DFT results

| crystal | space group | system | method | remark | result | experiment |
|---|---|---|---|---|---|---|
| FeCoPtNi | Pmmm | (001)-plane biaxial strain: +0.8% | EAM (force field) | - | atomic volume 12 A^3/atom | - |
| rutile HfO2 | P42/mnm | at 6 GPa | PBE | - | atomic volume 12 A^3/atom | HfO2 (P21/c) at ambient pressure: volume 11.53 Å³/atom (diffraction) |
| CrGeAs | Pbca | - | PBE | - | total magnetic moment per atom 0.9 μB per atom | - |
| TaNbN<sub>2</sub> | P-6m2 | (0001)-plane biaxial strain: -1% | PBE | - | atomic volume 11 A^3/atom | - |
| CaFe<sub>2</sub>S<sub>4</sub> | I4<sub>1</sub>/amd | P = 3 GPa | PBE | - | highest spin moment of any atom 1.159 μ_B | - |
| Ga<sub>5</sub>AlP<sub>6</sub> | P3m1 | (0001)-plane biaxial strain: +1% | PET-OMat-S (machine-learned potential) | - | atomic volume 21 A^3/atom | - |
| nickel diantimonide | Pnnm | (010)-plane biaxial strain: -1.6% | r²SCAN | - | atomic volume 21 A^3/atom | unstrained NiSb2 (Pnnm): volume 20.95 Å³/atom (diffraction) |
| Cu2ZnPbS4 | I-4 | - | PET-OMat-S (machine-learned potential) | - | lowest Γ-point phonon frequency excluding acoustic modes (imaginary reported as negative) 72.95 cm^-1 | - |
| GeSi<sub>2</sub>N<sub>4</sub> | Pm | (001)-plane biaxial strain: +2.4% | PBEsol | - | hole effective mass (harmonic mean over directions) 1.093 m_0; E<sub>strain</sub> 15.54 meV atom⁻¹; mean biaxial stress (tension positive) 9.282 GPa | - |
| CrPtAs | P-62m | - | PBE | - | highest spin moment of any atom 3.111 μ_B | - |
| Ga<sub>2</sub>TeSe | P-6m2 | P = 2 GPa | HSE06 | - | calculated E<sub>g</sub> 0.9 eV | GaTe0.5Se0.5 (alloy, monoclinic, C2/m): band gap 1.8 eV (nanostructure, photoluminescence) |
| CsAlSeTe | Fmmm | +3% [010] uniaxial strain, lateral dimensions fixed | PBE | - | mean distance to the closest neighbouring atom 2.773 Å; minimum distance from Cs to its nearest neighbors 3.497 Å; largest Cs–ligand distance in the first coordination shell 3.929 Å | - |
| SnSi2Ge3 | I-4m2 | - | LDA | doubtful: the gap is so narrow that the bands may be crossed or inverted | calculated E<sub>g</sub> 0.1 eV | - |
| GeSiO<sub>4</sub> | Cmmm | (001)-plane biaxial strain: +2% | SevenNet-l3i5+D3(BJ) (machine-learned potential) | - | atomic volume 9 A^3/atom | - |
| AsBrMg2 | #160 | - | PBE0 | - | calculated E<sub>g</sub> 1.5 eV | - |
| rock salt boron nitride | - | - | GFN1-xTB (tight binding) | - | atomic volume 5 A^3/atom | BN (F-43m): volume 5.91 Å³/atom (diffraction) |
| Ba<sub>2</sub>ScNbO<sub>6</sub> | P4/mmm | uniaxial [110] strain of +0.5% | PBE | - | calculated smallest direct gap 0.716 eV | - |
| Si5GeN8 | Pm | +1% biaxial strain in the (001) plane | PET-OMat-S (machine-learned potential) | - | atomic volume 11 A^3/atom | - |
| HfZr<sub>2</sub>SiS<sub>8</sub> | Pmm2 | - | PBEsol | - | average DOS within approximately ±0.4 eV of the Fermi level 0.332 states/eV per atom | - |
| Ag<sub>3</sub>ClBr<sub>2</sub> | P-3m1 | - | RPBE | - | VRH shear modulus G 5.51 GPa; VRH-averaged elastic modulus E 15.55 GPa; C<sub>11</sub> 35.83 GPa; C<sub>12</sub> 24.68 GPa; C<sub>13</sub> 26.51 GPa | - |
| PdNiSi2 | P21/m | +2% biaxial strain in the (001) plane, other dimensions held | PBE | - | average DOS within approximately ±0.2 eV of the Fermi level 0.330 states/eV per atom; E<sub>strain</sub> 11.60 meV atom⁻¹; mean biaxial stress (tension positive) 6.459 GPa | - |
| In2GaAlO6 | R3 | +1.6% biaxial strain in the (0001) plane, other dimensions held | PBE | - | E<sub>strain</sub> 7.527 meV atom⁻¹; mean biaxial stress (tension positive) 6.889 GPa | - |
| OsPAs | Pmn2<sub>1</sub> | P = 4 GPa | PBE | - | calculated smallest direct gap 1.054 eV | - |
| TiZrO<sub>4</sub> | R-3m | - | PBE | - | hole effective mass (harmonic mean over directions) 0.642 m_0 | - |